Computed values

formula & space group & system & method & remark & result & lab value \\
\hline
TiHf₂SiO₈ & Cmm2 & - & DFT (r2SCAN) & - & cell volume per atom 11 Å^3/atom & - \\
wurtzite zinc(II) sulfide & - & - & DFT (r2SCAN) & - & theoretical minimum direct energy gap 2.794 eV & band gap = 3.91 eV (2H, 2 K, gap at Gamma) \\
Kr (krypton) & R-3m & - & HSE06+D3 & - & cell volume per atom 56 Å^3/atom & - \\
AuHg2AlS4 & I-42m & on the lattice of AgHg2AlS4 & hybrid DFT (HSE06) & - & theoretical band gap 1.0 eV & - \\
barium tin oxide (Ba₃SnO₄) & Pmm2 & - & SevenNet-0 (machine-learned potential) & doubtful: it relaxed to a cell whose proportions differ from the given one's by over 8% & ΔHf -2.2 eV atom⁻¹ & - \\
V₃Ga (vanadium-gallium) & P6₃/mmc & - & r2SCAN+rVV10 & - & theoretical band gap 0.0 eV & V3Ga (Pm-3n): band gap = 0 eV (a metal, no gap) \\
intermetallic Ta₈Nb₂Pd & C2/m & +0.8% [010] uniaxial strain & DFT-PBEsol & - & cell volume per atom 17 Å^3/atom & - \\
intermetallic AgAu₇CuSn₂ & Cm & -2.25% [100] uniaxial strain & PET-OMat-S (machine-learned potential) & - & energy relative to the unstrained structure 1.016 meV/atom; σ (uniaxial, tension positive) -0.727 GPa & - \\
intermetallic PdAg & P2₁/m & in the AuAg lattice & PBEsol+SOC & - & density of states within about 0.2 eV of the Fermi energy 0.524 states/eV per atom & - \\
Ba₂Zn₂GeSn & P-6m2 & +3% [0001] uniaxial strain & DFT-PBEsol & - & density of states within about 0.2 eV of the Fermi energy 0.353 states/eV per atom; σ (uniaxial, tension positive) 1.728 GPa & - \\
intermetallic Ta₁₂SnRh₃ & Fm-3 & - & OFR2 & - & density of states within about 0.4 eV of the Fermi energy 0.893 states/eV per atom & - \\
Ga₂Li₂SiS₆ & Cc & in the Li₂In₂SiS₆ lattice & RS-DDH & - & theoretical minimum direct energy gap 4.120 eV & - \\
InGaB2P4 & P1 & - & hybrid DFT (HSE06) & - & E − E(Amm2 ordering) -6.622 meV/atom & - \\
beta-lead monoxide & - & biaxial ε∥ = +2.4%, (100) plane & revTPSS & doubtful & hole eff. mass (directional harmonic avg.) 2.077 m_e & - \\
SrCF & C2/m & biaxial ε∥ = -4.5%, (001) plane & hybrid DFT (HSE06) & - & theoretical minimum direct energy gap 5.359 eV; energy relative to the unstrained structure 24.85 meV/atom; average in-plane normal stress (+ tensile, − compressive) -5.105 GPa & - \\
copper tin oxide (Cu₆SnO₈) & Fm-3m & under 6 GPa & MGGAC & - & density of states within about 0.4 eV of the Fermi energy 0.423 states/eV per atom & - \\
HfZr2CrC4 & P-1 & C2/m order & DFT (r2SCAN) & - & theoretical band gap 0.0 eV & - \\
HgBaAsF & P4/nmm & under 3 GPa & PET-MAD-S 1.6 (machine-learned potential) & - & cell volume per atom 22 Å^3/atom & - \\
intermetallic ScAgNiGa & P6₃mc & - & PBEsol+DMFT & - & maximum long-time d-shell magnetic moment in the paramagnetic phase 0.034 μ_B; max. instantaneous d moment 0.997 μ_B; ratio of the quasiparticle effective mass to the band mass 1.081 & - \\
intermetallic HfMnCoRh & F-43m & - & PBEsol+SOC & - & magnetic moment per atom 1.2 μB per atom & - \\
Ge2C3 & Imma & - & HSE06+D3(BJ) & - & cell volume per atom 12 Å^3/atom & - \\
B₂NSb & - & nanosheet, biaxially strained in plane by +0.75% & PET-MAD-S 1.6 (machine-learned potential) & - & wavenumber of the lowest-lying optical phonon at the Brillouin zone centre (negative if imaginary) 133.3 cm⁻¹ & - \\
intermetallic TaMn₄Al₃ & P4/mmm & - & PET-OMat-S (machine-learned potential) & without LO-TO splitting & highest phonon wavenumber at q = 0 (without LO–TO splitting) 326 cm⁻¹ & - \\
MgCd₃S₂Te₂ & Pm & - & MACE-MPA-0 (machine-learned potential) & without LO-TO splitting & highest phonon wavenumber at q = 0 (without LO–TO splitting) 299 cm⁻¹ & - \\
LiSnCl₃ (lithium tin trichloride) & P1 & - & WC & - & theoretical band gap 3.0 eV & - \\
intermetallic Ta₂MoRe & Fm-3m & - & RPA@r2SCAN & - & ΔHf -0.4 eV atom⁻¹ & - \\
intermetallic Mg₂Y₃ & P4/mmm & under 6 GPa & PET-OMAD-S (machine-learned potential) & - & cell volume per atom 24 Å^3/atom & - \\
beryllium magnesium oxide (BeMgO₂) & I-42d & - & DFT-PBEsol & - & B0 158 GPa & - \\
Ru3NiCo3 & R3m & - & PET-OMat-S (machine-learned potential) & - & C44 108.6 GPa; ν_VRH 0.260; longitudinal sound velocity vl (polycrystalline) 5.951 km s⁻¹; vt (polycrystal) 3.389 km s⁻¹; elastic-constant Debye temperature TD 485.9 K & - \\
strontium nickel silicide (Sr₂Ni₄Si₃) & I-4m2 & in the Sr₂Pt₄Si₃ lattice & DFT-PBEsol & - & magnetic moment per atom 0.1 μB per atom & - \\
Hf2Ir & I4/mcm & - & PET-OMAD-S (machine-learned potential) & - & ΔHf -0.7 eV atom⁻¹ & - \\
intermetallic Mn₃Pd₄In & I4/mmm & - & DFT (LDA) & not the ground state & cell volume per atom 14 Å^3/atom & - \\